r²SCAN+D4 run on AlGaS3 (Pnma, No. 62) finished: cell volume per atom = 20.0 Å³/atom
r2SCAN meta-GGA run on CuLaSb2 (P4/nmm, No. 129) finished: ρ = 7.36 g cm⁻³, cohesive energy = 4.05 eV atom⁻¹, N(E_F) = 0.32 per eV per atom
r²SCAN+rVV10 run on F4GaK (P2_1/m, No. 11) finished: cell volume per atom = 14.2 Å³/atom [lab value: F4GaK (Pnma): volume 14.56 Å³/atom (diffraction)]
PBEsol run on HfO2: monoclinic HfO2 with 1 C, 1 N and 1 H added, and 1 O removed, structure 5a6667 finished: energy relative to the initial configuration = -1.10 eV
r²SCAN+rVV10 run on LuPdPb (F-43m), (100) surface finished: surface energy σ = 1.32 J/m^2
r²SCAN+rVV10 run on NiAs-type PtSb (P6_3/mmc, No. 194) finished: cell volume per atom = 20.6 Å³/atom [lab value: volume 20.10 Å³/atom (diffraction)]
r²SCAN+rVV10 run on BeF6Ni (P2_1/c, No. 14) finished: E_f = -2.32 eV atom⁻¹
r²SCAN+rVV10 run on Ag2S4SiTl2 (Ibam, No. 72) finished: theoretical band gap = 1.79 eV
r2SCAN meta-GGA run on LaPdY2 (Pnma, No. 62), H_i finished: H binding energy (one added atom) = 1.01 eV, effective volume of one added hydrogen atom = 1.9 Å^3, difference in total cell magnetic moment (with minus without one interstitial H atom) = -0.81 Bohr magnetons
r2SCAN meta-GGA run on Cu2Mg (Fd-3m, No. 227) finished: ρ = 5.97 g cm⁻³, energy above the lowest-energy combination of other phases = -56 meV atom⁻¹, cohesive energy = 3.30 eV atom⁻¹, N(E_F) = 0.38 per eV per atom [lab value: density 5.76 g/cm³ (single crystal, 298 K)]
r2SCAN meta-GGA run on PrCuGa3 (I4mm) finished: E_f = -0.59 eV atom⁻¹
r2SCAN meta-GGA run on BaPd2Si (Cmcm), (110) surface finished: work function = 2.43 eV